Calculated properties

| formula | symmetry | system | functional | remark | result | observed |
|---|---|---|---|---|---|---|
| ZrSiO₄ | P6̄m2 | - | HSE06 hybrid DFT | - | calculated minimum direct band gap 6.347 eV | - |
| SnSiO₄ | Cmmm | - | LAK | - | E_form -2.27 eV/atom | - |
| TaMo₃S₈ | Imm2 | uniaxially strained by +1% along [001], zero transverse strain | GFN1-xTB (tight binding) | - | calculated energy gap 0.00 eV | - |
| Sc₃C₂Br | P3̄m1 | - | DFT (PBEsol) | - | bulk modulus B 107 GPa | - |
| Nb5C2N3 | R-3m | at 8 GPa | vdW-DF-cx | - | average DOS within approximately ±0.2 eV of the Fermi level 0.424 states/eV per atom | - |
| K₂TaSbO₆ | P4/mmm | - | HSE06@PBE | - | calculated energy gap 2.41 eV | - |
| InAl₃O₆ | R3̄ | - | DFT (PBEsol) | - | CBM effective mass 0.37 m_0 | - |
| HfZr₂Nb₂N₅ | R3m | under 4 GPa | r2SCAN meta-GGA | - | lattice parameter a 3.172 Å; c-axis lattice parameter 38.78 Å; D_calc 9.094 g/cm^3; ⟨d_NN⟩ 2.228 Å; shortest Hf–neighbor distance in the first coordination shell 2.209 Å; distance from Hf to its farthest first-shell neighbor 2.239 Å | - |
| MnCoSb₂As₂ | Pm | under 16 GPa | DFT (PBEsol) | - | average DOS within approximately ±0.2 eV of the Fermi level 0.572 states/eV per atom; spin polarization ratio near the Fermi energy -39.90 %; maximum local spin moment 0.665 μB | - |
| CdFe₂F₈ | I422 | - | PBE+U | - | net magnetic moment μ 0.00 μB per atom | - |
| BaSrTiHfO6 | I-4 | +2% biaxial strain in the (110) plane | HSE06 hybrid DFT | - | calculated energy gap 4.00 eV | - |
| Bi5SbSe4Te5 | Cm | - | GFN1-xTB (tight binding) | - | bulk modulus B 39 GPa | - |
| hcp Tb | P63/mmc | - | DFT-LDA | - | average DOS within approximately ±0.2 eV of the Fermi level 8.217 states/eV per atom; spin polarization ratio near the Fermi energy -80.86 %; maximum local spin moment 5.836 μB | ordered moment 9.5 μB (hcp, for Tb, neutron diffraction) |
| W₂MoO₉ | Cmmm | under biaxial strain of +1% in the (010) plane | PET-MAD-S 1.6 (machine-learned potential) | - | elastic strain energy 3.946 meV atom⁻¹; average in-plane stress (tensile positive) 4.223 GPa | - |
| Ti₃Ru₅ | Im3̄m | - | DFT (PBE) | - | average DOS within approximately ±0.2 eV of the Fermi level 0.895 states/eV per atom; spin polarization ratio near the Fermi energy -17.03 %; maximum local spin moment 0.859 μB | - |
| tetragonal rutile SnO₂ | - | under biaxial strain of -1% in the (001) plane | DFT (PBE) | doubtful | mean electronic dielectric constant ε_∞ 4.796 | unstrained SnO2 (rutile, P42/mnm): electronic permittivity 3.9 |
| PdRuOs₄ | Cmme | - | r2SCAN meta-GGA | doubtful: it includes the strain energy of another functional's geometry | E_form 0.59 eV/atom | - |
| HgZn₅Se₆ | Pm | - | DFT-LDA | - | average volume per atom 22.8 Å3/atom | - |
| PtReS₄ | P2/m | - | rev-vdW-DF2 | - | average DOS within approximately ±0.2 eV of the Fermi level 0.549 states/eV per atom | - |
| Fe3NiO4 | Pmmm | +2% biaxial strain in the (001) plane, other dimensions held | DFT (PBEsol) | doubtful | net magnetic moment μ 1.56 μB per atom | - |
| Ge3Si | P3m1 | - | r²SCAN+rVV10 | - | calculated minimum direct band gap 0.348 eV | - |
| MgZn₂O₃ | P3m1 | P3m1 site ordering, fraction of unlike pairs = 17% | HSE06@PBE | - | calculated energy gap 3.00 eV | MgZn2O3 (alloy, P63mc): band gap 3.99 eV (film, optical transmission) |
| Ru4Ge3Si | R3 | - | HSE06@PBE | doubtful: the step to a band edge, which was taken from another method's bands, may not hold here | calculated minimum direct band gap 0.355 eV | - |
| In₂CO | P3m1 | - | DFT-LDA | - | average volume per atom 15.9 Å3/atom | - |
| cubic perovskite CsCaF₃ | - | - | DFT (PBEsol) | - | lowest q = 0 optical phonon frequency ν_opt (minus sign if imaginary) 85.88 cm^-1 | - |
| Cu₂ScGaO₄ | P3̄1m | - | WC | - | directionally averaged hole effective mass (harmonic mean) 2.415 m_0 | - |
| TaInS2 | P63/mmc | - | r2SCAN meta-GGA | - | E_form -1.02 eV/atom | - |
| ZnSnAsSb | R3m | uniaxial strain ∥ [11̄00]: -1% | DFT (PBEsol) | - | average DOS within approximately ±0.2 eV of the Fermi level 0.059 states/eV per atom; elastic strain energy 0.653 meV atom⁻¹; applied uniaxial stress (σ > 0 for tension) -0.744 GPa | - |
| MgCdZn2S4 | Amm2 | +2.4% biaxial strain in the (010) plane | r2SCAN meta-GGA | - | directionally averaged hole effective mass (harmonic mean) 0.482 m_0; elastic strain energy 8.933 meV atom⁻¹; average in-plane stress (tensile positive) 2.843 GPa | - |
| BaSrHfNbO₆ | Pmmm | - | DFT (PBE) | - | average volume per atom 14.1 Å3/atom | - |
| Ga₃Al₄P₂As₅ | Cm | under biaxial strain of -2% in the (010) plane | PET-OMat-S (machine-learned potential) | - | elastic strain energy 8.568 meV atom⁻¹; average in-plane stress (tensile positive) -3.014 GPa | - |
| BaSr₃Al₂Nb₂O₁₂ | I4mm | - | RPBE | doubtful: it includes the strain energy of another functional's geometry | E_form -2.70 eV/atom | - |